When Ga1 In1 O4 Zn1 (R3m, #160) (-1.5% biaxial strain in the (11-20) plane) is calculated with DFT-HSE06, the calculated VBM–CBM gap is 3.01 eV. Experiment gives unstrained Ga1 In1 O4 Zn1 (R-3m) a band gap of 3.5 eV (single crystal).
We ran DFT-PBEsol on Cu4 Ru1 Ta1 (F-43m, #216) and found that its V/N is 12.4 A^3/atom.
When Li1 Pd2 Zn1 (Fm-3m, #225) is calculated with DFT (LDA), the formation enthalpy is -0.60 eV/atom.
When Y2SbTe (Fd-3m) is calculated with DFT-PBEsol, the cell parameter a is 12.21 angstrom, the density ρ is 6.229 g/cc and the nearest-neighbor distance averaged over all atoms is 3.034 angstrom.
We ran MS-PBEl on Co1 Lu1 (Pm-3m, #221) and found that its calculated VBM–CBM gap is 0.00 eV.
We ran DFT-PBEsol on Cu1 Ni1 (Pm-3m, #221) (on the lattice of IrCu) and found that its net spin moment is 0.10 μB/atom.
We ran DFT-r2SCAN on Fe3 Ir1 (P4/mmm, #123) (+1.2% biaxial strain in the (001) plane) and found that its density of states within about 0.2 eV of the Fermi energy is 0.373 states/eV per atom, its avg. Fermi velocity v$_{F}$ is 4.647 10⁵ m/s, its near-E$_{F}$ spin polarization is -28.16 % and its highest spin moment of any atom is 3.150 μ_B.
When Ge1 O6 Pb1 Se1 (P312, #149) is calculated with DD-RSH-CAM, the calculated E$_{g}$^dir is 4.578 eV.
We ran rVV10 on LiH4PCO3 (P21/c) (+2.4% uniaxial strain along [010], other dimensions held) and found that its strain-induced change in total energy is 0.861 meV per atom and its stress along the uniaxial loading direction (positive for tension) is 1.101 GPa.
We ran DFT-r2SCAN on Ru1 Ta1 (P4/mmm, #123) (-1% biaxial strain in the (100) plane) and found that its cell length c is 3.363 angstrom, its density ρ is 14.98 g/cc, its nearest-neighbor distance averaged over all atoms is 2.734 angstrom, its minimum distance from Ru to its nearest neighbors is 2.734 angstrom, its longest Ru–X distance (X = first-shell neighbor) is 3.363 angstrom and its ε$_{⊥}$ (normal to the (100) plane) is 1.032 %. Measurements on unstrained Ru1 Ta1 (L1_0, P4/mmm) find a density of 14.83 g/cm³. Measurements on unstrained Ru1 Ta1 (P4/mmm) find a = 3.02, c = 3.37 Å (diffraction).
We ran DFT-r2SCAN on Ag1 Fe1 Ga2 Rh4 (P4/mmm, #123) and found that its net spin moment is 0.61 μB/atom.
When PdNiSn4 (P4/mmm) is calculated with SevenNet-l3i5 (machine-learned potential), the c$_{44}$ is 9.60 GPa, the ν$_{H}$ is 0.410, the speed of sound (longitudinal, polycrystalline) is 3.417 km/s, the isotropic aggregate V$_{S}$ is 1.337 km/s and the Debye temperature derived from elastic moduli is 160.6 K.
We ran HSE06+D3(BJ) on Er1 I1 Se1 (Pmmn, #59) (+1% biaxial strain in the (001) plane) (remark: not the ground state; doubtful) and found that its calculated VBM–CBM gap is 2.86 eV.
We ran HSE06+D3(BJ) on C4H11NO2 (P21/c) (at 3 GPa) and found that its V/N is 6.5 A^3/atom. Experiment gives C4H11NO2 (P21/c) at ambient pressure a volume of 7.95 Å³/atom (200 K, diffraction).
We ran DFT-r2SCAN on Ba5 Bi1 O2 P1 (Cm, #8) and found that its V/N is 32.6 A^3/atom.
When Ba1 Li4 P2 (R-3m, #166) is calculated with r2SCAN+rVV10, the formation enthalpy is -0.94 eV/atom.
We ran r2SCAN+D3(BJ) on C5H8S3 (C2/c) and found that its electron band mass is 2.57 m_e.
We ran DFT-r2SCAN on S4 Se4 Sn3 W1 (R3m, #160) and found that its V/N is 25.2 A^3/atom.
We ran DFT-r2SCAN on Ag1 Ga2 In1 Sc4 (R-3m, #166) (at 16 GPa) and found that its cell parameter a is 4.608 angstrom, its cell length c is 22.68 angstrom, its density ρ is 6.474 g/cc, its nearest-neighbor distance averaged over all atoms is 2.778 angstrom, its minimum distance from Sc to its nearest neighbors is 2.765 angstrom and its longest Sc–X distance (X = first-shell neighbor) is 3.336 angstrom.
When Mo3Re5 (P4/mmm) (on the lattice of Mo3Cr5) is calculated with MVS, the calculated VBM–CBM gap is 0.00 eV.
When Cr1 F6 Hf1 (I4/mmm, #139) is calculated with N12, the highest spin moment of any atom is 3.679 μ_B, the magnetocrystalline anisotropy K per atom (K > 0 for an easy axis) is 0.141 meV per atom, the magnetocrystalline anisotropy energy density (positive for an easy axis) is 1.329 MJ/m³ and the orbital moment m$_{orb}$ of the most strongly magnetic element is -0.061 μ_B.
When Al1 As1 In4 N4 (R3m, #160) (-1.2% uniaxial strain along [0001]) is calculated with DFT-r2SCAN (remark: doubtful), the strain-induced change in total energy is 1.650 meV per atom.
We ran DFT (LDA) on 3C-Ag (+1.5% biaxial strain in the (111) plane) (remark: doubtful: the k-mesh, or the interpolation on it, may be too coarse) and found that its V/N is 16.6 A^3/atom. When unstrained Ag (Fm-3m) is measured, the volume is 16.87 Å³/atom (diffraction).
We ran revM06 on Cd2 O1 Se1 (I-42d, #122) (at 8 GPa) and found that its calculated VBM–CBM gap is 2.48 eV.